Measurements on LaCoAl4 (Pmma) find a volume of 18.40 Å³/atom (diffraction). PBEsol gives LaCoAl4 (space group Pmma) an average volume per atom of 17.7 Å3/atom.
PBEsol predicts that NbWMo₅ (space group Fmm2, No. 42) (under uniaxial strain of -1.6% in the [001] direction) has an average volume per atom of 15.5 Å3/atom.
PBE gives NaLaTi2O6 (space group I-42m) an average volume per atom of 11.8 Å3/atom.
PET-OMat-S (machine-learned potential) gives In₂AsSb (space group Pmc2₁, No. 26) an average volume per atom of 33.0 Å3/atom.
SevenNet-0 (machine-learned potential) predicts that ErAgSn (space group F4̄3m, No. 216) has an average volume per atom of 25.3 Å3/atom.
PBE gives MnZnTiO₄ (space group Imma, No. 74) (under uniaxial strain of -1.5% in the [001] direction) an average volume per atom of 11.3 Å3/atom.
WC gives CdZn₃S₂Se₂ (space group P3m1, No. 156) (under biaxial strain of -2.4% in the (0001) plane) an average volume per atom of 21.3 Å3/atom.
MACE-MPA-0 (machine-learned potential) gives Cr₃TiSi₄ (space group R3, No. 146) an average volume per atom of 13.1 Å3/atom.
PBE predicts that Y₃CoGa₁₀ (space group Pmmm, No. 47) has an average volume per atom of 19.2 Å3/atom.
PBEsol predicts that Ni₂AgSn (space group Fm3̄m, No. 225) has an average volume per atom of 14.1 Å3/atom.
r2SCAN predicts that Sb₄PO₄I (space group C2/m, No. 12) has an average volume per atom of 18.9 Å3/atom.
PBE gives HfZrTi₂Si₈ (space group Cm, No. 8) (under biaxial strain of +2.4% in the (001) plane) an average volume per atom of 16.0 Å3/atom.
Experiment gives unstrained HfOs (Pm-3m) a volume of 16.99 Å³/atom (diffraction). MACE-MPA-0 (machine-learned potential) gives HfOs (space group Pm-3m) (+2% biaxial strain in the (111) plane) an average volume per atom of 17.7 Å3/atom.
When SiO2 (P42/mnm) is measured, the volume is 7.75 Å³/atom (diffraction). PBEsol predicts that stishovite (silica) has an average volume per atom of 7.9 Å3/atom.
MACE-MPA-0 (machine-learned potential) predicts that MgHgSeTe (space group R3m, No. 160) (under uniaxial strain of -4.5% in the [11̄00] direction) has an average volume per atom of 31.8 Å3/atom.
GFN1-xTB (tight binding) gives InAlPAs (space group R3m, No. 160) (under biaxial strain of -1% in the (101̄0) plane) an average volume per atom of 23.2 Å3/atom.
When GaN (P63mc) is measured, the volume is 11.52 Å³/atom (diffraction). PET-OMAD-S (machine-learned potential) predicts that β-gallium nitride has an average volume per atom of 11.4 Å3/atom.
PBE gives TiNb₂Si₆ (space group C222, No. 21) an average volume per atom of 14.6 Å3/atom.
r2SCAN gives HfWO₅ (space group Pmm2, No. 25) (under biaxial strain of +2% in the (001) plane) an average volume per atom of 14.6 Å3/atom.
MACE-MPA-0 (machine-learned potential) predicts that Lu3CuS3Te2 (space group P-62m) (-3% biaxial strain in the (10-10) plane) has an average volume per atom of 35.3 Å3/atom.
When Be (P63/mmc) is measured, the volume is 8.11 Å³/atom (diffraction). PET-OMAD-S (machine-learned potential) gives Be (space group P63/mmc) an average volume per atom of 7.8 Å3/atom.
PBEsol predicts that Ti₂V₂CN (space group C2/m, No. 12) (under biaxial strain of +1% in the (001) plane) has an average volume per atom of 11.6 Å3/atom.
SevenNet-l3i5 (machine-learned potential) predicts that PtPdSi (space group P-62m) (-0.5% biaxial strain in the (0001) plane) has an average volume per atom of 14.7 Å3/atom.
PBEsol gives full-Heusler NbFe2Al (space group Fm-3m) (-1.5% biaxial strain in the (001) plane) an average volume per atom of 12.3 Å3/atom.
GFN1-xTB (tight binding) gives ZrTi3O8 (space group C222) (+1.5% biaxial strain in the (010) plane) an average volume per atom of 10.9 Å3/atom.
optB88-vdW predicts that Sr₃Ti₂SnO₉ (space group P4/mmm, No. 123) has an average volume per atom of 12.8 Å3/atom.
revPBE predicts that CuAu-type NiPt has an average volume per atom of 13.7 Å3/atom.
PBEsol gives SnGe (space group P6₃mc, No. 186) an average volume per atom of 28.5 Å3/atom.
Experimentally, GaP (F-43m) has a volume of 20.24 Å³/atom (diffraction). MACE-MPA-0 (machine-learned potential) predicts that 2H-gallium phosphide has an average volume per atom of 21.0 Å3/atom.
PBEsol gives Co₃NiSi₈ (space group Pm3̄m, No. 221) an average volume per atom of 12.6 Å3/atom.
PBEsol gives Si₂CGe (space group P3m1, No. 156) (at 8 GPa) an average volume per atom of 13.4 Å3/atom.
r2SCAN gives cubic Rb₃Bi (under uniaxial strain of +0.75% in the [111] direction) an average volume per atom of 45.8 Å3/atom.